Simulation summary

LaCoIrO6 (P312)
functional: r2SCAN+U
remark: without LO-TO splitting
top optical phonon: 740 cm⁻¹

P2Se2O9 (Cc)
functional: r2SCAN meta-GGA
remark: without LO-TO splitting
top optical phonon: 1150 cm⁻¹

NbMnMg2O6 (P1)
functional: r2SCAN+U
remark: without LO-TO splitting
top optical phonon: 766 cm⁻¹

cubic perovskite caesium manganese chloride
functional: r2SCAN+U+rVV10
remark: without LO-TO splitting
top optical phonon: 228 cm⁻¹

gallium(III) antimonide
functional: r2SCAN+rVV10
remark: without LO-TO splitting
top optical phonon: 227 cm⁻¹
measured: highest zone-centre phonon 225.6 cm⁻¹ (zinc blende, Raman scattering)

alpha-ditantalum carbide (P-3m1)
functional: r2SCAN meta-GGA
remark: without LO-TO splitting
top optical phonon: 653 cm⁻¹

Al3HoPb2O8 (Pn-3m)
functional: r2SCAN meta-GGA
remark: has imaginary modes; without LO-TO splitting
top optical phonon: 1007 cm⁻¹

W3Y2Ba6O18 (R-3m)
functional: r2SCAN meta-GGA
remark: without LO-TO splitting
top optical phonon: 849 cm⁻¹

barium aluminum oxide (P2_12_12_1)
functional: r2SCAN meta-GGA
remark: without LO-TO splitting
top optical phonon: 942 cm⁻¹

Li5BiO5 (C2/m)
functional: r2SCAN meta-GGA
remark: without LO-TO splitting
top optical phonon: 647 cm⁻¹

Al2GeO6H2 (C2/c)
functional: r2SCAN meta-GGA
remark: without LO-TO splitting
top optical phonon: 3706 cm⁻¹

Ta3LuO9 (P2_1/m)
functional: r2SCAN meta-GGA
remark: has imaginary modes; without LO-TO splitting
top optical phonon: 960 cm⁻¹

cadmium hydroxide chloride (P6_3mc)
functional: r2SCAN+rVV10
remark: without LO-TO splitting
top optical phonon: 3719 cm⁻¹

strontium dioxide (C2/c)
functional: r2SCAN meta-GGA
remark: without LO-TO splitting
top optical phonon: 887 cm⁻¹
measured: SrO2 (I4/mmm): highest zone-centre phonon 865 cm⁻¹ (powder, Raman)

MgSr2Sb2 (Cmc2_1)
functional: r2SCAN+rVV10
remark: without LO-TO splitting
top optical phonon: 258 cm⁻¹

alpha-bismuth(I) bromide
functional: r2SCAN+rVV10
remark: without LO-TO splitting
top optical phonon: 149 cm⁻¹

Ni2F5 (C2/m)
functional: r2SCAN+U
remark: has imaginary modes; without LO-TO splitting
top optical phonon: 777 cm⁻¹

SnHgS (Cmcm)
functional: r2SCAN+rVV10
remark: has imaginary modes; without LO-TO splitting
top optical phonon: 265 cm⁻¹

gadolinium orthovanadate (P4/nbm)
functional: r2SCAN meta-GGA
remark: without LO-TO splitting
top optical phonon: 818 cm⁻¹
measured: GdVO4 (I41/a): highest zone-centre phonon 830 cm⁻¹ (Raman)

MnAgF6 (P-1)
functional: r2SCAN+U
remark: without LO-TO splitting
top optical phonon: 639 cm⁻¹

MgAgF3 (R-3c)
functional: r2SCAN meta-GGA
remark: has imaginary modes; without LO-TO splitting
top optical phonon: 502 cm⁻¹

BeCdTe2 (I-42d)
functional: r2SCAN+rVV10
remark: without LO-TO splitting
top optical phonon: 456 cm⁻¹

IrHf3Sr4O12 (P-1)
functional: PBEsol+U
remark: without LO-TO splitting
top optical phonon: 815 cm⁻¹

Co21W2B6 (Fm-3m)
functional: r2SCAN meta-GGA
remark: without LO-TO splitting
top optical phonon: 593 cm⁻¹

ditungsten nitride (P6_3/mmc)
functional: r2SCAN meta-GGA
remark: without LO-TO splitting
top optical phonon: 575 cm⁻¹

ZnSb2O3Cl2 (Pnma)
functional: r2SCAN+rVV10
remark: without LO-TO splitting
top optical phonon: 802 cm⁻¹

SrFe2P2O8 (P2_1/c)
functional: r2SCAN+U
remark: without LO-TO splitting
top optical phonon: 1133 cm⁻¹

TeSeO4 (Pmmn)
functional: r2SCAN+rVV10
remark: has imaginary modes; without LO-TO splitting
top optical phonon: 824 cm⁻¹

NASICON-type MnTi4P6O24
functional: r2SCAN+U
remark: without LO-TO splitting
top optical phonon: 1259 cm⁻¹

Bi2O6S (C2/c)
functional: r2SCAN meta-GGA
remark: without LO-TO splitting
top optical phonon: 1122 cm⁻¹

NH4MnPO4·H2O (Pmn2_1)
functional: r2SCAN+U+rVV10
remark: has imaginary modes; without LO-TO splitting
top optical phonon: 3566 cm⁻¹

MnSrSbF (P4/nmm)
functional: r2SCAN meta-GGA
remark: without LO-TO splitting
top optical phonon: 261 cm⁻¹